crystal	space group	case	method	remark	result	experiment
KBaSrO6I	R3	-	MACE-MPA-0 (machine-learned potential)	-	K_0 43 GPa	-
Al2S3	R-3	-	LDA	-	ΔE relative to I41md -84.18 meV atom⁻¹	-
TaV2C	P63/mmc	-	HSE06	-	volume per atom 12.5 Å^3/atom	-
Sn2HfGeN4	Cm	+3% [010] uniaxial strain	PBEsol	-	ε_s 22.7	-
RbNaPtH2	R3m	-	MACE-MPA-0+D3(BJ) (machine-learned potential)	-	lowest optical-branch frequency at the BZ center (negative for an imaginary mode) 43.26 cm⁻¹	-
PbSn	Pmma	-	WC	-	density of states within about 0.2 eV of the Fermi energy 0.194 states/eV per atom; mean carrier speed at the Fermi energy 6.693 10⁵ m/s	-
K2AcScSe4	P2/m	-	r2SCAN	-	volume per atom 30.6 Å^3/atom	-
anatase titanium dioxide	-	-	PBE0	-	volume per atom 11.3 Å^3/atom	volume 11.35 Å³/atom (298 K, diffraction)
CrB-type niobium monoboride	-	+4.5% (010) biaxial strain, out-of-plane dimension fixed	OFR2	-	density of states within about 0.2 eV of the Fermi energy 0.240 states/eV per atom; mean carrier speed at the Fermi energy 5.228 10⁵ m/s; E_strain 86.70 meV atom⁻¹; mean in-plane stress (negative in compression) 24.87 GPa	-
digallium pentatelluride (Ga2Te5)	I4/m	-1.2% [001] uniaxial strain	r2SCAN	-	lowest optical-branch frequency at the BZ center (negative for an imaginary mode) 66.42 cm⁻¹; direction-averaged optical dielectric constant 12.11; n_avg (long-wavelength limit, mean over directions) 3.481	-
SrCaY2Au4Zn4	C2/m	under biaxial strain of -2.4% in the (001) plane	r2SCAN	without LO-TO splitting	highest optical phonon frequency at Γ 195 cm⁻¹	-
Mo3TeS2Se3	Cm	-	r2SCAN+rVV10	-	volume per atom 20.7 Å^3/atom	-
AcHgO6I	P312	under biaxial strain of -3% in the (0001) plane	r2SCAN	-	volume per atom 15.3 Å^3/atom	-
MgPbHgSnTe4	P2/m	-	LDA	-	density of states within about 0.2 eV of the Fermi energy 0.250 states/eV per atom	-
MgLu3N	Pm-3m	-	r2SCAN	-	formation energy from the elements -0.84 eV atom⁻¹	-
BaCuSn3	I4mm	-	LAK	doubtful: it includes the strain energy of another functional's geometry	formation energy from the elements -0.28 eV atom⁻¹	-
Zn3PtSn8	Pm-3m	-	HISS	-	lowest optical-branch frequency at the BZ center (negative for an imaginary mode) 55.45 cm⁻¹	-
AgAl3As2Te2	P-4m2	+1.6% (100) biaxial strain, out-of-plane dimension fixed	DD-RSH-CAM	-	calculated direct band gap 1.680 eV	-
MgLaCuGa	F-43m	-	HSE06	without LO-TO splitting	highest optical phonon frequency at Γ 197 cm⁻¹	-
K2LiTlI4	P2/m	-	r2SCAN	-	CBM effective mass 0.54 m0	-
Ti2Co	I4/mcm	using the Zr2Co cell parameters	PBEsol	-	density of states within about 0.2 eV of the Fermi energy 1.419 states/eV per atom	-
CrB-type nickel monoboride	-	-	revTPSS	-	volume per atom 7.8 Å^3/atom	volume 8.02 Å³/atom (diffraction)
lithium hexahydridoplatinate(IV) (Li2PtH6)	Fm-3m	under biaxial strain of +2.4% in the (001) plane	r2SCAN	-	lowest optical-branch frequency at the BZ center (negative for an imaginary mode) -110.7 cm⁻¹; direction-averaged optical dielectric constant 3.760; n_avg (long-wavelength limit, mean over directions) 1.939; birefringence (n_e − n_o) -0.001	-
ε-Ag3Sn	Pmmn	-	PBEsol	-	lattice parameter a 4.774 Å; b lattice parameter 5.944 Å; unit-cell parameter c 5.120 Å; mass per unit volume 10.11 g cm⁻³; mean NN distance 2.920 Å	a = 4.78, b = 5.968, c = 5.184 Å (diffraction, on the paper's own axes), density 9.83 g/cm³ (aged filings)
In2GeS	I-42d	-	GW (G0W0@HSE06)	-	calculated VBM–CBM gap 0.78 eV	-
NiCo2Ge2	P3m1	-	r2SCAN	-	ρλ along the c-axis 18.69 10⁻¹⁶ Ω m²	-
InGa4PAs4	R3m	+1.5% biaxial strain in the (0001) plane	PBEsol	without LO-TO splitting	highest optical phonon frequency at Γ 348 cm⁻¹	-
PtNiGe2	Pmc21	-	r2SCAN+rVV10	-	volume per atom 14.7 Å^3/atom	-
CaLa2InN	P4/mmm	-	PBEsol	-	volume per atom 25.1 Å^3/atom	-
Hf2TiMnAl3	P6mm	-	r2SCAN	doubtful	lattice parameter a 5.220 Å; unit-cell parameter c 5.125 Å; mass per unit volume 7.423 g cm⁻³; mean NN distance 2.668 Å; shortest center-to-vertex distance in the Hf coordination polyhedron 2.960 Å; first-shell Hf bond distance (max.) 3.281 Å	-
NaLi2BiBr6	R-3	+1.5% biaxial strain in the (0001) plane	r2SCAN+SOC	-	volume per atom 29.8 Å^3/atom	-
TlAlPAs	R3m	-	rev-vdW-DF2	without LO-TO splitting	highest optical phonon frequency at Γ 417 cm⁻¹	-